BiInS₂ (R3m, rhombohedral)
functional: r2SCAN+rVV10
atomic volume: 26.8 A^3/atom

Mg6Zn5Ga (Cmmm)
functional: r²SCAN
atomic volume: 17.6 A^3/atom

Ca₅Ga₂Sn (I4/mcm, tetragonal)
functional: r²SCAN
atomic volume: 29.9 A^3/atom

LaCo₄Zn₈ (I4/mmm, tetragonal)
functional: r²SCAN
atomic volume: 14.5 A^3/atom

Ta4Nb2Mo (P-1)
functional: r²SCAN
atomic volume: 17.6 A^3/atom

Ba₃Rh₄Sb₄ (Immm, orthorhombic)
functional: r2SCAN+rVV10
atomic volume: 25.9 A^3/atom

Pd2PtSn (F-43m)
functional: r²SCAN
atomic volume: 16.2 A^3/atom

ZnAl2Te3Se (P1)
functional: r2SCAN+rVV10
atomic volume: 28.8 A^3/atom

La2NiAl6Si4 (R-3m)
functional: r²SCAN
atomic volume: 20.1 A^3/atom

YPdScSe3 (Cmcm)
functional: r²SCAN
atomic volume: 21.1 A^3/atom

KAl₂Br₈ (P-1, triclinic)
functional: r2SCAN+rVV10
atomic volume: 33.9 A^3/atom

RbZnAuSe2 (Cmme)
functional: r2SCAN+rVV10
atomic volume: 26.9 A^3/atom

Sc5PdIn4 (P4/mmm)
functional: r²SCAN
atomic volume: 21.5 A^3/atom

CaSnI4 (C2/m)
functional: r2SCAN+rVV10
atomic volume: 40.5 A^3/atom

ZrNbAlC (P-6m2, hexagonal)
functional: r²SCAN
atomic volume: 15.8 A^3/atom

RbCaRu₂O₈ (P-3m1, trigonal)
functional: r²SCAN
atomic volume: 19.7 A^3/atom

YTi₂Ga₂ (I4/mmm, tetragonal)
functional: r²SCAN
atomic volume: 19.7 A^3/atom

CsMgPO4 (Pnma)
functional: r²SCAN
atomic volume: 17.1 A^3/atom
experiment: volume 17.02 Å³/atom (293 K, diffraction)

SrS₂O₆ (strontium dithionate) (R3, rhombohedral)
functional: r2SCAN+rVV10
atomic volume: 18.3 A^3/atom

Hf2Pd9In (P4/mmm)
functional: r²SCAN
atomic volume: 15.8 A^3/atom

BaAg₂SbSe₄ (I222, orthorhombic)
functional: r2SCAN+rVV10
atomic volume: 28.1 A^3/atom

HfZr₂NiIr₂Ga₃ (Amm2, orthorhombic)
functional: r²SCAN
atomic volume: 16.5 A^3/atom

Cs2PBr5 (I4mm)
functional: r2SCAN+rVV10
atomic volume: 37.3 A^3/atom

Bi3AlSe6 (Cmc21)
functional: r2SCAN+rVV10
atomic volume: 27.7 A^3/atom

Mn₃Fe₂Si₃ (P6₃/mcm, hexagonal)
functional: r²SCAN
atomic volume: 12.2 A^3/atom

NbMoGe₄ (C2/m, monoclinic)
functional: r²SCAN
atomic volume: 15.6 A^3/atom

HfFeGe (P4/nmm, tetragonal)
functional: r²SCAN
atomic volume: 15.9 A^3/atom

Y₂PdGa₂ (P4/mbm, tetragonal)
functional: r²SCAN
atomic volume: 21.0 A^3/atom

Y5Ru2In (I4/mcm)
functional: r²SCAN
atomic volume: 25.5 A^3/atom

LiMoOsAl (F-43m, cubic)
functional: r²SCAN
atomic volume: 13.8 A^3/atom

ScNiB₃ (Cmcm, orthorhombic)
functional: r²SCAN
atomic volume: 9.1 A^3/atom

La₂W₂C₃ (C2/m, monoclinic)
functional: r²SCAN
atomic volume: 16.5 A^3/atom